{"compound": "ordered HfS₁.₅Se₀.₅", "space_group": "P3m1", "system": "neutral selenium vacancy, vs. pure elements, 24 atoms/cell", "method": "GGA-PBE", "remark": "doubtful: it includes the strain energy of another functional's geometry", "formation energy [eV]": 3.56}
{"compound": "NiFe", "space_group": "C2/m", "system": "(100) surface, 4.1 Å film", "method": "CHGNet 0.3.0 (machine-learned potential)", "surface energy [J/m²]": 1.26}
{"compound": "GaP (110) surface", "system": "7.8 Å slab", "measured": "ionisation energy = 5.95 eV ((110) face)", "method": "HSE06@PBE", "ionization potential [eV]": 5.82}
{"compound": "MoSSe", "space_group": "Pnma", "system": "neutral selenium-on-sulfur antisite defect, vs. pure elements, 24 atoms/cell", "method": "LDA", "remark": "doubtful: it includes the strain energy of another functional's geometry", "formation energy [eV]": 0.50}